Simulation summary

Compound, Space group, Functional, Volume [Å³/atom], measured
CaBPO5, P3121, DFT-r2SCAN, 10.6, volume 10.65 Å³/atom (diffraction)
RuNi₂Fe₂Mn₃Zr₄, "Amm2, #38", DFT-r2SCAN, 15.1, -